Measurements on YTaO4 (M fergusonite (monoclinic)) find a highest zone-centre phonon of 825 cm⁻¹ (Raman-active modes only, Raman spectroscopy). Within GGA-PBE, YTaO4 (P-4m2) (remark: without LO-TO splitting) is found to have a highest Γ-point phonon frequency of 644 cm⁻¹.

MgYAuIn (F-43m) was studied in PET-OMat-S (machine-learned potential) (remark: without LO-TO splitting), where its highest Γ-point phonon frequency equals 185 cm⁻¹.

Within GGA-PBE, LiAuS (Fddd) (remark: without LO-TO splitting) is found to have a highest Γ-point phonon frequency of 341 cm⁻¹.

glaserite-type K1.5Na0.5SeO4 (uniaxial [1-100] strain of -1.5%) was studied in r²SCAN (remark: without LO-TO splitting), where its highest Γ-point phonon frequency equals 930 cm⁻¹.

Au3Cd (Pm-3m) (at 3 GPa) was studied in GGA-PBE (remark: without LO-TO splitting), where its highest Γ-point phonon frequency equals 142 cm⁻¹.

Within GGA-PBEsol, ordered Na0.75Li0.25S (P-6m2) (uniaxial [0001] strain of -2%) (remark: without LO-TO splitting) is found to have a highest Γ-point phonon frequency of 470 cm⁻¹.

NiAs-type NiBi (P6_3/mmc) was studied in GGA-PBE (remark: without LO-TO splitting), where its highest Γ-point phonon frequency equals 204 cm⁻¹.

Experimentally, unstrained HfS2 (1T, P-3m1) has a highest zone-centre phonon of 340.2 cm⁻¹ (300 K, Raman scattering). Within MACE-MPA-0+D3(BJ) (machine-learned potential), 1T-HfS2 (P-3m1) (+3% biaxial strain in the (0001) plane, other dimensions held) (remark: without LO-TO splitting) is found to have a highest Γ-point phonon frequency of 313 cm⁻¹.

Co2PtSi6 (I4/mmm) was studied in GGA-PBE (remark: without LO-TO splitting), where its highest Γ-point phonon frequency equals 398 cm⁻¹.

When InSb (F-43m) is measured, the highest zone-centre phonon is 179.5 cm⁻¹ (300 K, THz-TDS and far-FTIR reflectivity). Within GGA-PBEsol, wurtzite InSb (P63mc) (remark: without LO-TO splitting) is found to have a highest Γ-point phonon frequency of 175 cm⁻¹.

Within GGA-PBEsol, ordered Hf0.25Zr0.75O2 (I-42m) (at 3 GPa) (remark: without LO-TO splitting) is found to have a highest Γ-point phonon frequency of 697 cm⁻¹.

FeNi (P4/mmm) (on the lattice of FePd) was studied in GGA-PBE (remark: without LO-TO splitting), where its highest Γ-point phonon frequency equals 175 cm⁻¹.

Experimentally, InSe (P-6m2) has a highest zone-centre phonon of 226 cm⁻¹ (Raman scattering). epsilon-InSe (P-6m2) was studied in r2SCAN+rVV10 (remark: without LO-TO splitting), where its highest Γ-point phonon frequency equals 228 cm⁻¹.

Within MACE-MPA-0 (machine-learned potential), MnFe2PtGe2 (P3m1) (remark: without LO-TO splitting) is found to have a highest Γ-point phonon frequency of 231 cm⁻¹.

Within SevenNet-l3i5 (machine-learned potential), HfSn3S8 (I-42m) (remark: without LO-TO splitting) is found to have a highest Γ-point phonon frequency of 360 cm⁻¹.

Within PBE+D3(BJ), InSn (P6_3/mmc) (-1% (11-20) biaxial strain) (remark: without LO-TO splitting) is found to have a highest Γ-point phonon frequency of 126 cm⁻¹.